1. NaNdSe2 (R-3m): GAM calculated E$_g$ 0.00 eV
2. KAuTe (F-43m): HSEsol calculated E$_g$ 0.00 eV
3. V$_7$Rh (Im-3m): r2SCAN-L calculated E$_g$ 0.00 eV
4. Ba3Sc2Cu2O5S2 (I4/mmm), -2.25% uniaxial strain along [001]: r2SCAN50 calculated E$_g$ 5.89 eV; vs measured: unstrained Ba3Sc2Cu2O5S2 (I4/mmm): band gap = 3.27 eV (powder, diffuse reflectance)
5. ordered GaP$_{0.8}$Sb$_{0.2}$ (R3m), 3 GPa: HISS+SOC calculated E$_g$ 0.61 eV
6. skippenite (Bi2Se2Te) (R-3m), +0.75% biaxial strain in the (0001) plane: HSE06+D3(BJ) calculated E$_g$ 1.01 eV; vs measured: unstrained Bi2Se2Te (alloy, R-3m): band gap = 0.25 eV (ARPES at 10-80 K)
7. Sn$_3$S$_5$Se (P31m), -0.75% equibiaxial strain in (0001): HSEsol calculated E$_g$ 2.02 eV
8. AgAlSe2 (P3m1), -1% biaxial strain in the (0001) plane: r2SCAN meta-GGA calculated E$_g$ 1.42 eV; vs measured: unstrained AgAlSe2 (chalcopyrite, I-42d): band gap = 2.55 eV